First-principles data

Formula & Space group & Case & Method & Calculated direct gap E_g,dir [eV] & lab value \\
\hline
AlGaSb2 & P-4m2 & - & PBE0 & 1.905 & - \\
RbNbN2 & R-3m & - & GW (G₀W₀@PBE) & 1.943 & - \\
4H-SiC & - & biaxially strained by +1.5% in the (0001) plane & GW (G₀W₀@PBEsol) & 4.265 & unstrained SiC (cubic, F-43m): smallest direct gap = 6.0 eV (300 K) \\
NaSeH & Pbcm & - & DFT-PBEsol & 2.205 & - \\
Cd4SSe3 & Cm & - & PBE0@PBE & 2.049 & - \\
MgZnSe2 & R-3m & -1% uniaxial strain along [0001] & DFT-PBE & 0.585 & - \\
TiSrO3 & R3m & - & LDA (VWN) & 2.204 & TiSrO3 (Pm-3m): smallest direct gap = 3.85 eV (spectroscopic ellipsometry at room temperature) \\
Pb4As2S5Te2 & R-3m & - & SCAN & 0.396 & - \\